DFT results

Calculations on ZnSb2 in P4_12_12, #92 with HSE06 hybrid DFT yield a calculated least direct gap of 1.38 eV.

With Boltzmann equation in PET-MAD, on a structure that the potential relaxed and DFT didn't, we obtain for cristobalite-type BAsO4 (temperature: 300) a mean lattice thermal conductivity at 300 K by the Boltzmann equation in a learned potential of 41.10 W/(m K), a lattice thermal conductivity in its best direction at 300 K by the Boltzmann equation in a learned potential of 43.52 W/(m K), a lattice thermal conductivity in its worst direction at 300 K by the Boltzmann equation in a learned potential of 36.27 W/(m K), a ratio of the best direction's lattice thermal conductivity to the worst's at 300 K by the Boltzmann equation in a learned potential of 1.20, a mean lattice thermal conductivity with one isotope of each element at 300 K by the Boltzmann equation in a learned potential of 41.22 W/(m K) and a mean width of the phonons, as a share of their frequency, at 300 K by the Boltzmann equation in a learned potential of 0.70 %.

Calculations on the (110) SrInSn4 surface in Cmmm, #65 with DFT (PBEsol) yield a surface energy of 0.46 J/m².

With r2SCAN+rVV10, we obtain for NiSiSe in Pca2_1, #29 a volume of 15.2 Å³ per atom.

With r2SCAN+U, we obtain for La2FeRhO6 in P2_1/c, #14 a calculated Kane energy of the transition across the least direct gap of 0.05 eV, a calculated height of the onset of absorption above the band gap of 0.14 eV, a birefringence at 589 nm of 0.506 and a refractive index at 589 nm of 2.82.

With HSE06+D3, we obtain for Cu2MnTe2 in R-3m, #166 a calculated band gap of 1.29 eV.

Calculations on Nb4N5 in I4/m, #87 with r2SCAN meta-GGA yield a shear modulus of 172 GPa and a Young's modulus of 431 GPa.

With HSE06 hybrid DFT, we obtain for Ba3Al2Sb4 in C2/c, #15 a formation energy of -0.91 eV per atom.

With phonons at Γ and the response to a field (r2SCAN+rVV10), we obtain for Ag2MgGeTe4 in I-4, #82 (temperature: 900, bands: hse06, carriers: electrons, doping: 19) a static permittivity, as AMSET was given it of 11.7 and a polar phonon's effective energy of 21 meV.

With r2SCAN meta-GGA, we obtain for Co2Ni3As2 in Ibam, #72 a volume of 11.6 Å³ per atom.

Calculations on Ba2TlBi2 in Immm with r2SCAN meta-GGA yield a largest atomic moment of 0.17 μB, a magnetisation of 0.00 T, a size of the spin polarisation at Fermi level of 0.00 % and a lead of parallel spins over the best other order of -9 meV per magnetic atom.

Calculations on AlF3 in Fd-3m, #227 (temperature: 300, grain: 20) with r2SCAN meta-GGA yield a lattice thermal conductivity in its best direction at 300 K by the Boltzmann equation in r2SCAN of 14.01 W/(m K), a mean lattice thermal conductivity with one isotope of each element at 300 K by the Boltzmann equation in r2SCAN of 14.01 W/(m K), a share of the heat-carrying phonons' scattering that is by four-phonon collisions at 300 K by the Boltzmann equation in r2SCAN of 3.9 %, a free path beyond which half of the heat is carried at 300 K by the Boltzmann equation in r2SCAN of 48.1 nm, a lattice thermal conductivity along a at 300 K by the Boltzmann equation in r2SCAN of 14.01 W/(m K) and a lattice thermal conductivity along b at 300 K by the Boltzmann equation in r2SCAN of 14.01 W/(m K). In experiments on AlF3 (phase not stated), the thermal conductivity is 0.31 W/(m K) (cross-plane, 0.194-0.544 um film on sapphire).

With HSE06 hybrid DFT, we obtain for LiBC in P6_3/mmc, #194 a volume of 7.5 Å³ per atom.

With r2SCAN meta-GGA, we obtain for Mo5IrB6 in Amm2, #38 (non-spin-polarized) a volume of 10.3 Å³ per atom.

Calculations on MgNiRhAl5 in P31m, #157 with r2SCAN meta-GGA yield a bulk modulus of 124 GPa.

Calculations on La2Gd2Cu2MnO10 in P2_1/c, #14 with r2SCAN+U yield a calculated least direct gap of 0.80 eV.

With HSE06, on the structure from r2SCAN+rVV10, we obtain for Tl2SeO3 in P-3m1 an electronic permittivity in HSE06 of 4.25.

Calculations on ScAlRhTa3O6F12 in P3 with HSE06 hybrid DFT yield a calculated band gap of 4.54 eV.

With r2SCAN with the coupling to phonons, we obtain for Ti4N3 in I4/mmm, #139 a Sommerfeld coefficient γ in r2SCAN of 14.13 mJ/(mol K²).

Calculations on Tm2O3 in R-3c, #167 with r2SCAN meta-GGA yield a formation energy of -3.95 eV per atom. Measurements on Tm2O3 (Ia-3) find a formation enthalpy of -1889 kJ/mol (powder, 298 K, combustion calorimetry).

Calculations on Re2IrB6 in Cmcm, #63 with r2SCAN meta-GGA yield a formation energy of -0.36 eV per atom.

Calculations on ZnTi4N5 in I4/m, #87 with r2SCAN meta-GGA yield a shear modulus of 181 GPa and a Young's modulus of 446 GPa.

Calculations on Ti3GaC2 MAX phase (spin-orbit: if heavy) with r2SCAN meta-GGA yield a resistivity at 300 K of a square wire 8 nm wide in r2SCAN, with any correction for spin-orbit coupling of 25.4 μΩ cm.

Calculations on Hf2MoTe2 in I4/mmm (spin-orbit: if heavy) with the Boltzmann equation for a metal (r2SCAN, scaled by Ziman's formula, with PBEsol's spin-orbit correction) yield a phonon-limited resistivity at 77 K by Ziman's formula in r2SCAN, with any correction for spin-orbit coupling of 21.34 μΩ cm.

With HSE06 hybrid DFT, we obtain for Tl4(TeO3)3 in R3 a volume of 21.2 Å³ per atom.

Calculations on LiBa3CeMgCd4As7 in R3m, #160 with r2SCAN meta-GGA yield a formation energy of -0.98 eV per atom.

With HSE06+D3, we obtain for chalcopyrite CuGaTe2 a calculated least direct gap of 1.57 eV, a calculated band gap with spin-orbit coupling of 1.33 eV, a density of 6.15 g/cm³ and an energy above competing phases of -46 meV/atom. Experimentally, it has a band gap of 1.23 eV (chalcopyrite), a band gap of 1.2 eV and a density of 5.99 g/cm³ (chalcopyrite).

Calculations on HgAlSbTe in Pmm2, #25 with HSE06 hybrid DFT yield a calculated band gap of 0.51 eV.

Calculations on W2RhPt3 in Cm, #8 with Ziman's formula (on r2SCAN's electron-phonon coupling, with PBEsol's spin-orbit correction) yield a rise of the phonon-limited resistivity with temperature at 300 K in r2SCAN, with any correction for spin-orbit coupling of 0.357 % per K.

With HSE06+D3, we obtain for As2Te3 in C2/m a calculated least direct gap of 0.77 eV, a density of 6.66 g/cm³ and an energy above competing phases of -7 meV/atom. Measurements on it find a band gap of 1.0 eV (monoclinic, 0 K) and a density of 6.25 g/cm³ (monoclinic).

Calculations on FeCo2Ni3Pt3 in Imm2, #44 with r2SCAN meta-GGA yield a net magnetic moment of 1.14 μB per atom.

With r2SCAN meta-GGA, we obtain for the (10-10) Tb2Fe3Al surface in P6_3/mmc, #194 a work function of 3.04 eV.